B1 CsH; r²SCAN; polycrystalline shear modulus G: 6.66 GPa; E (polycrystalline average): 16.3 GPa; ν_iso: 0.222; elastic stiffness coefficient c11: 24.8 GPa; elastic stiffness coefficient c12: 2.2 GPa; elastic stiffness coefficient c13: 2.2 GPa
HoCoO3 in Pnma; r²SCAN+rVV10; V/N: 10 Å3/atom [experimental value: volume 10.27 Å³/atom (diffraction)]